Formula; Space group; Theory; Remark; Result; lab value
As2 Nb3 P2 Ta1; Cm; PET-OMat-S (machine-learned potential); -; "Voigt–Reuss–Hill shear modulus 97.72 GPa; E_Hill 247.6 GPa; VRH Poisson's ratio 0.267; polycrystalline longitudinal sound velocity 6.115 km/s; polycrystalline transverse sound velocity 3.448 km/s; Debye temperature from elastic constants 444.5 K"; -
rhombohedral Bi₂Se₃; R3̄m; GFN1-xTB (tight binding); -; "Voigt–Reuss–Hill shear modulus 17.04 GPa; E_Hill 45.34 GPa; second-order elastic constant C11 83.21 GPa; second-order elastic constant C12 33.77 GPa; second-order elastic constant C13 32.73 GPa; second-order elastic constant C33 50.21 GPa"; Bi2Se3 (R-3m): Young's modulus 58.6 GPa (film, polycrystalline, (00l)-textured, nanoindentation)
C8 Nb1 Si7; P3m1; SevenNet-0 (machine-learned potential); -; "Voigt–Reuss–Hill shear modulus 105.8 GPa; E_Hill 270.8 GPa; second-order elastic constant C11 360.7 GPa; second-order elastic constant C12 138.0 GPa; second-order elastic constant C13 109.9 GPa; second-order elastic constant C33 406.1 GPa"; -
intermetallic Fe₂CoPt; P6̄m2; EAM (force field); -; "Voigt–Reuss–Hill shear modulus 39.21 GPa; E_Hill 109.6 GPa; second-order elastic constant C11 224.1 GPa; second-order elastic constant C12 184.1 GPa; second-order elastic constant C13 122.1 GPa; second-order elastic constant C33 307.0 GPa"; -
Pd2AlSi2; P-3m1; MACE-MPA-0 (machine-learned potential); -; "Voigt–Reuss–Hill shear modulus 17.11 GPa; E_Hill 49.08 GPa; second-order elastic constant C11 150.7 GPa; second-order elastic constant C12 122.1 GPa; second-order elastic constant C13 108.8 GPa; second-order elastic constant C33 143.1 GPa"; -
CdHgSTe; P3m1; SevenNet-0+D3(BJ) (machine-learned potential); -; "Voigt–Reuss–Hill shear modulus 5.03 GPa; E_Hill 14.54 GPa; second-order elastic constant C11 51.98 GPa; second-order elastic constant C12 40.61 GPa; second-order elastic constant C13 35.69 GPa; second-order elastic constant C33 63.16 GPa"; -
Ba2 O6 Se1 Zn1; Fm3̄m; MACE-MPA-0 (machine-learned potential); -; "Voigt–Reuss–Hill shear modulus 41.83 GPa; E_Hill 111.0 GPa; second-order elastic constant C11 124.9 GPa; second-order elastic constant C12 97.20 GPa; second-order elastic constant C44 83.92 GPa; VRH Poisson's ratio 0.326"; -
W2HfSnSe8; C2/m; PET-MAD-S 1.6 (machine-learned potential); -; "Voigt–Reuss–Hill shear modulus 22.36 GPa; E_Hill 55.20 GPa"; -
Al1 Bi1 Ga1 Sb1; Pmm2; PET-MAD-S 1.6 (machine-learned potential); -; "Voigt–Reuss–Hill shear modulus 25.70 GPa; E_Hill 65.14 GPa; VRH Poisson's ratio 0.267; polycrystalline longitudinal sound velocity 3.740 km/s; polycrystalline transverse sound velocity 2.108 km/s; Debye temperature from elastic constants 223.0 K"; -
scandium molybdenum carbide (ScMoC₂); P6₃/mmc; PET-OMat-S (machine-learned potential); -; "Voigt–Reuss–Hill shear modulus 141.1 GPa; E_Hill 348.7 GPa; second-order elastic constant C11 433.5 GPa; second-order elastic constant C12 87.30 GPa; second-order elastic constant C13 147.6 GPa; second-order elastic constant C33 348.0 GPa"; -
intermetallic Ir₃Ga; Pm3̄m; MACE-MPA-0 (machine-learned potential); -; "Voigt–Reuss–Hill shear modulus 108.1 GPa; E_Hill 288.9 GPa; second-order elastic constant C11 390.9 GPa; second-order elastic constant C12 246.7 GPa; second-order elastic constant C44 141.8 GPa; VRH Poisson's ratio 0.337"; -
tantalum niobium nitride (Ta₅Nb₅N₁₂); P321; MACE-MPA-0 (machine-learned potential); -; "Voigt–Reuss–Hill shear modulus 164.1 GPa; E_Hill 412.8 GPa; second-order elastic constant C11 517.3 GPa; second-order elastic constant C12 198.2 GPa; second-order elastic constant C13 161.4 GPa; second-order elastic constant C33 482.2 GPa"; -
K2NiF4-type Ba₂ZrO₄; -; CHGNet 0.3.0 (machine-learned potential); -; "Voigt–Reuss–Hill shear modulus 44.22 GPa; E_Hill 115.6 GPa; second-order elastic constant C11 192.5 GPa; second-order elastic constant C12 52.09 GPa; second-order elastic constant C13 63.78 GPa; second-order elastic constant C33 157.8 GPa"; -
intermetallic Fe₇Ni; C2/m; EAM (force field); -; "Voigt–Reuss–Hill shear modulus 77.35 GPa; E_Hill 203.9 GPa"; -
Ba3Hf2SnO9; P4/mmm; MACE-MPA-0+D3(BJ) (machine-learned potential); -; "Voigt–Reuss–Hill shear modulus 95.51 GPa; E_Hill 237.8 GPa; VRH Poisson's ratio 0.245; polycrystalline longitudinal sound velocity 6.002 km/s; polycrystalline transverse sound velocity 3.488 km/s; Debye temperature from elastic constants 472.0 K"; -
Al2 In2 P1 Sb3; Pmm2; MACE-MPA-0+D3(BJ) (machine-learned potential); -; "Voigt–Reuss–Hill shear modulus 21.87 GPa; E_Hill 58.15 GPa; VRH Poisson's ratio 0.330; Vickers hardness predicted by an empirical model 3.302 GPa; polycrystalline longitudinal sound velocity 4.206 km/s; polycrystalline transverse sound velocity 2.121 km/s"; -
Pd4Ni3; R-3m; MACE-MPA-0 (machine-learned potential); -; "Voigt–Reuss–Hill shear modulus 63.99 GPa; E_Hill 170.6 GPa; second-order elastic constant C11 273.2 GPa; second-order elastic constant C12 125.1 GPa; second-order elastic constant C13 111.5 GPa; second-order elastic constant C33 290.4 GPa"; -
indium aluminum antimonide (InAlSb₂); P3m1; LDA; -; "Voigt–Reuss–Hill shear modulus 26.68 GPa; E_Hill 68.39 GPa; second-order elastic constant C11 92.51 GPa; second-order elastic constant C12 34.63 GPa; second-order elastic constant C13 29.31 GPa"; -
zirconium tungsten molybdenum nitride (ZrWMo₂N₄); P2/m; PET-MAD-S 1.6 (machine-learned potential); -; "Voigt–Reuss–Hill shear modulus 173.9 GPa; E_Hill 434.5 GPa; VRH Poisson's ratio 0.249; polycrystalline longitudinal sound velocity 7.121 km/s; polycrystalline transverse sound velocity 4.116 km/s; Debye temperature from elastic constants 619.8 K"; -
hexagonal GeO₂; -; PBE; -; "Voigt–Reuss–Hill shear modulus 25.83 GPa; E_Hill 63.14 GPa; second-order elastic constant C11 58.97 GPa; second-order elastic constant C12 20.60 GPa; second-order elastic constant C13 23.93 GPa"; "C11 68.1 GPa (single crystal, Brillouin scattering), C12 25.1 GPa (single crystal, Brillouin scattering), C13 32 GPa (single crystal, Brillouin scattering); GeO2 (amorphous): Young's modulus 43 GPa; GeO2 (amorphous, vitreous): shear modulus 18.1 GPa (298 K)"
Bi2 Br1 I1 O2; P4mm; PBE+D3; -; "Voigt–Reuss–Hill shear modulus 22.98 GPa; E_Hill 57.73 GPa; second-order elastic constant C11 106.3 GPa; second-order elastic constant C12 47.49 GPa; second-order elastic constant C13 21.99 GPa"; -
rubidium platinum hydride (Rb₂PtH₆); Fm3̄m; PBEsol; -; "Voigt–Reuss–Hill shear modulus 7.52 GPa; E_Hill 19.48 GPa; second-order elastic constant C11 25.65 GPa; second-order elastic constant C12 10.89 GPa; second-order elastic constant C44 7.62 GPa"; -
fcc Ir; Fm3̄m; GFN1-xTB (tight binding); -; "Voigt–Reuss–Hill shear modulus 108.5 GPa; E_Hill 277.8 GPa; second-order elastic constant C11 348.1 GPa; second-order elastic constant C12 142.0 GPa; second-order elastic constant C44 112.2 GPa"; shear modulus 210 GPa (fcc, 293 K), Young's modulus 528 GPa (fcc, 293 K), C11 600 GPa (fcc, 298 K, adiabatic), C12 242 GPa (single crystal, 300 K), C44 256 GPa (fcc, 298 K)
Al1 As1 In2 P2; P3m1; PBEsol; -; "Voigt–Reuss–Hill shear modulus 33.24 GPa; E_Hill 85.74 GPa; second-order elastic constant C11 118.6 GPa; second-order elastic constant C12 45.37 GPa; second-order elastic constant C13 38.43 GPa"; -
Si1 Sn1; Pmma; SevenNet-l3i5 (machine-learned potential); -; "Voigt–Reuss–Hill shear modulus 24.14 GPa; E_Hill 63.78 GPa; VRH Poisson's ratio 0.321; Vickers hardness predicted by an empirical model 3.645 GPa; polycrystalline longitudinal sound velocity 4.528 km/s; polycrystalline transverse sound velocity 2.325 km/s"; -
zirconium molybdenum silicide (ZrMo₃Si₄); Pmm2; PET-OMat-S (machine-learned potential); doubtful: it relaxed to a cell whose proportions differ from the given one's by over 8%; "Voigt–Reuss–Hill shear modulus 65.15 GPa; E_Hill 172.9 GPa"; -
O4 Si1 Sn1; F4̄3m; revPBE; -; "Voigt–Reuss–Hill shear modulus 15.13 GPa; E_Hill 43.11 GPa; second-order elastic constant C11 104.8 GPa; second-order elastic constant C12 89.70 GPa; second-order elastic constant C44 24.05 GPa"; -
Cu; Fm-3m; EAM (force field); -; "Voigt–Reuss–Hill shear modulus 47.95 GPa; E_Hill 128.9 GPa; second-order elastic constant C11 170.0 GPa; second-order elastic constant C12 121.8 GPa; second-order elastic constant C44 75.80 GPa"; shear modulus 48 GPa (fcc), Young's modulus 117 GPa (fcc), C11 170 GPa (fcc, single crystal, 298 K), C12 121 GPa (fcc, single crystal), C44 75.3 GPa (cubic, single crystal, 298 K, adiabatic)
yttrium indium aluminum nitride (Y₂InAlN₄); P2/m; PBEsol; -; "Voigt–Reuss–Hill shear modulus 90.40 GPa; E_Hill 233.0 GPa; VRH Poisson's ratio 0.289; polycrystalline longitudinal sound velocity 6.954 km/s; polycrystalline transverse sound velocity 3.789 km/s"; -
Ag3IBr2; P-3m1; r²SCAN; -; "Voigt–Reuss–Hill shear modulus 10.79 GPa; E_Hill 29.87 GPa; second-order elastic constant C11 57.57 GPa; second-order elastic constant C12 35.84 GPa; second-order elastic constant C13 36.63 GPa"; -
BiSbTe3; Cc; SevenNet-l3i5 (machine-learned potential); -; "Voigt–Reuss–Hill shear modulus 5.25 GPa; E_Hill 14.16 GPa; VRH Poisson's ratio 0.350; polycrystalline longitudinal sound velocity 1.847 km/s; polycrystalline transverse sound velocity 0.888 km/s; Debye temperature from elastic constants 90.33 K"; -
intermetallic FePtPdNi; Pmmm; SevenNet-l3i5 (machine-learned potential); -; "Voigt–Reuss–Hill shear modulus 60.15 GPa; E_Hill 161.6 GPa"; -